Computed values

At the r2SCAN level, a (0001)-oriented Al2Cu surface (space group P-3m1, No. 164) (t_film = 18.7 Å) shows a WF of 4.30 eV.

According to PBE, the (100) surface of WIrO4 (space group Cmmm) (9.9 Å film) has a γ_surf of 1.68 J/m^2.

At the PBEsol level, a (10-11)-oriented Li3Al2 surface (space group R-3m, No. 166) (t_film = 11.1 Å) shows a WF of 3.28 eV.

At the HSE06@PBE level, a boron dopant on a silicon site (B_Si) (site 1 of 2) in ordered Ge0.25Si0.75O2 (space group P-4, No. 81) (substituted fraction x = 1/6) shows a calculated widest gap in the density of states around EF of 4.625 eV, a calculated HOMO-LUMO energy gap ΔEHL of 1.978 eV, a total magnetization of the cell of 1 μB and a largest local magnetic moment (spin contribution) of 0.271 μB.

At the PBEsol level, rutile VO2 shows a DOS within ~0.2 eV of EF of 0.503 states/eV per atom, a spin polarisation near the Fermi level of 83.25 % and a largest local magnetic moment (spin contribution) of 0.801 μB.

At the PBEsol level, the (100) surface of Cs2SnBrCl5 (space group I4mm) (3.7 Å film) shows an ionization potential of 6.82 eV.

According to PET-OMat-S (machine-learned potential), the (001) surface of CoB (space group Pnma) (7.8 Å film) has a γ_surf of 2.86 J/m^2.

According to PBEsol, a (001)-oriented VW2 surface (space group Fmmm, No. 69) (t_film = 6.5 Å) has a mean distance to the closest neighbouring atom of 2.582 Å, a film thickness measured between the outermost atomic centers of 4.131 Å and a minimum atomic pair distance r_min of 2.582 Å.

At the PBEsol level, a (001) film of CeTe (about 12 Å thick, with N for the outermost Te) shows a magnetic moment per atom of 0.53 μB/atom.

At the PBE level, V2MnFe (space group P4/mmm, No. 123) shows an a-axis lattice constant of 2.879 Å and a c lattice constant of 5.718 Å.

According to PBE, RuNiAgAl2 (space group I4mm, No. 107) has a DOS within ~0.4 eV of EF of 0.425 states/eV per atom.

At the TPSS level, Zr substituting for Hf in HfNbC2 (space group P4/mmm) (1 in 8) (remark: doubtful: it includes the strain energy of another functional's geometry) shows a substitutional energy of 0.22 eV.

According to PBE+D3(BJ), BiSbSeTe2 (space group R3m, No. 160) has an elastic modulus C44 of 31.72 GPa and an isotropic Poisson ratio (VRH) of 0.240.

According to PBE, the (110) surface of Na3Li3Cl4I2 (space group P2/m) (6.9 Å film) has an electron affinity χ of 1.62 eV.

At the HSE06 level, an ultrathin sheet of Sc2Se2Te (space group R-3m, No. 166) (3 ML) shows a calculated VBM–CBM gap of 1.82 eV.

At the PBEsol level, Hf substituting for Zr (next to 3 N) in Zr4Al2CN (space group P-3m1) (1 in 16) shows a DOS within ~0.4 eV of EF of 0.377 states/eV per atom.

According to PBEsol, a neutral nitrogen vacancy (V_N) (site 1 of 2) in Ti4CN3 (space group R-3m, No. 166) (periodic cell with 32 atoms) has a DOS within ~0.4 eV of EF of 0.358 states/eV per atom.

At the HSE06@PBE level, a (010)-oriented Ge2N2O surface (space group Cc, No. 9) (t_film = 8.1 Å) shows a calculated lowest direct band-gap energy E_dir of 3.163 eV.

At the PBEsol level, a phosphorus dopant on a silicon site (P_Si) (next to 4 Si) in ordered Sn0.25Si0.75 (space group R3m, No. 160) (substituted fraction x = 1/21) (remark: doubtful: it includes the strain energy of another functional's geometry) shows a substitutional energy of 0.48 eV.

At the MACE-MPA-0 (machine-learned potential) level, a (100)-oriented HInO2 surface (space group Pmn2_1, No. 31) (t_film = 6.6 Å) shows a γ_surf of 1.06 J/m^2.

At the PBEsol level, an aluminum dopant on a hafnium site (Al_Hf) (6-fold site) in Hf5SiN8 (space group F-43m, No. 216) (10% Al doping) (remark: doubtful: the moment doesn't fit the electron count, so bands are partly filled on this k-mesh) shows a total magnetization of the cell of 0.667 μB and a largest local magnetic moment (spin contribution) of 0.065 μB.

At the PBE+SOC level, Ru2Pt (space group R32, No. 155) shows a DOS within ~0.4 eV of EF of 1.125 states/eV per atom.

At the PBEsol level, rock-salt GaN (space group Fm-3m) shows a highest phonon frequency at q = 0 for the cell used in the calculation of 571.0 cm⁻¹.

According to PBE+D3(BJ), Cu2Bi2Al2S3Cl8 (space group P6_3/m, No. 176) has an a-axis lattice constant of 6.543 Å, a c lattice constant of 22.96 Å, a density ρ of 3.819 g/cm^3, a mean distance to the closest neighbouring atom of 2.238 Å and an average interlayer spacing of 11.48 Å. Experimentally, Cu2Bi2Al2S3Cl8 (P63/m) has a = 6.587, c = 22.655 Å (single crystal, single-crystal X-ray diffraction).

At the PBE0@PBE level, alpha-PbF2 shows a calculated lowest direct band-gap energy E_dir of 6.559 eV. In the lab, PbF2 (cubic, Fm-3m) shows a band gap of 5.0 eV.

According to PBE+D3(BJ), ordered Mg0.5Cd0.5O (space group P4/mmm, No. 123) has an average volume per atom of 11.8 Å³/atom.

At the rev-vdW-DF2 level, a germanium dopant on an antimony site (Ge_Sb) in paraelectric SbSI (substituted fraction x = 1/8) (remark: doubtful: the moment doesn't fit the electron count, so bands are partly filled on this k-mesh) shows a total magnetization of the cell of 0.666 μB and a largest local magnetic moment (spin contribution) of 0.112 μB.

At the PBEsol level, HfSnS4 (space group P2_1, No. 4) shows a formation enthalpy of -0.88 eV/atom.

At the LDA level, an ultrathin sheet of anti-litharge CuI (3 ML) shows an ionization potential of 4.79 eV. In experiments on CuI (F-43m), the ionisation energy is 5.2 eV.

At the HSE06@PBE level, the neutral magnesium self-interstitial (Mg_i) in Mg4HfN4 (space group P-43m, No. 215) (periodic cell with 36 atoms) shows a calculated widest gap in the density of states around EF of 2.386 eV and a calculated HOMO-LUMO energy gap ΔEHL of 0.987 eV.

According to PBE, a (11-20)-oriented Sr2H3I surface (space group P-3m1, No. 164) (t_film = 8.5 Å) has a γ_surf of 0.38 J/m^2.

According to PBEsol, Sc4Al3Ru (space group Im-3m) has a transverse sound velocity vt of the polycrystalline aggregate of 3.760 km s⁻¹ and a Debye temperature ΘD from the average sound velocity of 474.5 K.